V5B2Si (space group I4/mcm), -0.8% biaxial strain in the (100) plane / r2SCAN meta-GGA / mean atomic volume 11.0 A^3/atom; vs observed: unstrained V5B2Si (I4/mcm): volume 11.38 Å³/atom (diffraction)
chalcopyrite silver gallium diselenide / PBE0 / computed E_gap 1.71 eV; vs observed: band gap 1.8 eV (chalcopyrite, 298 K)
Sn8AuNi (space group No. 21) / DFT (PBEsol) / mean atomic volume 23.5 A^3/atom
VTaAl2O8 (space group No. 3) / r2SCAN meta-GGA / average electron effective mass 3.23 mₑ
Ge2BiGaTe5 (space group No. 156), +2% uniaxial strain along [1-100] / r²SCAN+rVV10 / a-axis lattice constant 4.211 angstrom / c-axis length 17.51 angstrom / density ρ 6.668 g/cc
sodium metaphosphate (space group No. 160), on the lattice of AgPO3 / r2SCAN meta-GGA / directionally averaged hole effective mass (harmonic mean) 2.079 mₑ
B2 FeCo (space group No. 221), -3% uniaxial strain along [110] / r2SCAN meta-GGA / computed E_gap 0.00 eV; vs observed: unstrained FeCo (phase not stated): band gap 0 eV (metallic, no gap)
B2NAs (space group No. 156) / DFT (PBEsol) / density of states within about 0.2 eV of the Fermi energy 0.053 states/eV per atom
TiSiC2 (space group No. 186) / DFT (PBE) / formation energy -0.14 eV/atom
Au5Sb (space group R32), -0.8% biaxial strain in the (0001) plane / LAK / density of states within about 0.2 eV of the Fermi energy 0.292 states/eV per atom
Al2GaIn3N6 (space group No. 156), +2.4% biaxial strain in the (11-20) plane, other dimensions held / DFT (PBEsol) / average electron effective mass 0.08 mₑ
AlIn2N2Sb (space group No. 6) / PET-OMat-S (machine-learned potential) / formation energy -0.10 eV/atom
PtVTe4 (space group No. 10), +1.5% uniaxial strain along [001] / PBE+D3(BJ) / mean atomic volume 24.8 A^3/atom
rocksalt table salt / DFT (PBE) / computed direct band gap 5.204 eV; vs observed: band gap 8.5 eV (NaCl structure, approximate value)
WSTe (space group No. 160) / GW (G₀W₀@PBEsol) / computed E_gap 0.81 eV
CeAg2As2 (space group No. 164) / DFT (PBE) / lowest optical phonon frequency at Γ (imaginary shown as negative) 68.42 cm⁻¹